- hexagonal tricobalt nitride: HSE06 hybrid DFT largest on-site spin moment 1.424 μ_B
- BaCoF6 (R-3m): r2SCAN+rVV10 largest on-site spin moment 3.474 μ_B
- GeCu$_2$O$_4$ (C2/c, No. 15): rev-vdW-DF2 largest on-site spin moment 0.545 μ_B; vs measured: GeCu2O4 (I41/amd): ordered moment = 0.89 μB (for Cu, roughly, at 2 K, by neutron diffraction, on a powder)
- CsAgTeS3 (P21/c), Cd substituting for Ag, 1 in 4: r2SCAN+rVV10 largest on-site spin moment 0.077 μ_B
- KCeS2 (R-3m): PBEsol+SOC (remark: doubtful: the moment doesn't fit the electron count, so bands are partly filled on this k-mesh) largest on-site spin moment 0.869 μ_B, magnitude of the largest atomic orbital magnetic moment 0.828 μ_B; vs measured: ordered moment = 0.32 μB (delafossite, rhombohedral, for Ce, 0.072 K, neutron powder diffraction)
- Cs$_4$CrTe$_4$ (I$\bar{4}$2m, No. 121), (110) face, 10.6 Å slab: BEEF-vdW largest on-site spin moment 2.394 μ_B
- Ba$_4$FeBi$_3$O$_{12}$ (Im$\bar{3}$m, No. 229): GGA-PBEsol largest on-site spin moment 3.008 μ_B
- K2MnCl4Br2 (I4/mmm): DFT-LDA largest on-site spin moment 2.781 μ_B, magnetocrystalline anisotropy energy (MAE, easy axis positive) -0.050 meV per atom, MAE per unit volume (positive for easy-axis anisotropy) -0.306 MJ/m³, local orbital moment on the most magnetic species 0.000 μ_B
- perovskite copper selenite: r2SCAN meta-GGA largest on-site spin moment 0.656 μ_B; vs measured: CuSeO3 (P21/c): ordered moment = 0.73 μB (for Cu, the larger of two copper sites' moments, at 1.5 K, by neutron diffraction, on a powder and a single crystal)
- BaMnP$_2$Se$_8$ (P$\bar{3}$, No. 147), (10$\bar{1}$0) face, 10.5 Å slab: HISS largest on-site spin moment 4.047 μ_B
- MoSn$_4$S$_{10}$ (C2/m, No. 12), 2D sheet, layer count 2: HISS largest on-site spin moment 1.498 μ_B
- LaBi$_3$Fe$_4$O$_{12}$ (Pm, No. 6): r2SCAN meta-GGA largest on-site spin moment 4.070 μ_B
- ScFe2SnO6 (R3): HSE03 largest on-site spin moment 4.102 μ_B
- BaTa$_2$As$_2$O$_{11}$ (R$\bar{3}$m, No. 166), Ge substitutional on As (Ge$_\text{As}$), doped with 12.5% germanium: GGA-PBEsol (remark: doubtful: the cell's symmetry or starting geometry may have kept it from a lower structure) largest on-site spin moment 0.385 μ_B
- LuVO3 (Pnma): HSEsol largest on-site spin moment 1.623 μ_B; vs measured: ordered moment = 1.2 μB (single crystal, for V, single-crystal neutron diffraction and spherical neutron polarimetry)
- KVS$_2$O$_8$ (R$\bar{3}$, No. 148): GGA-PBEsol largest on-site spin moment 1.619 μ_B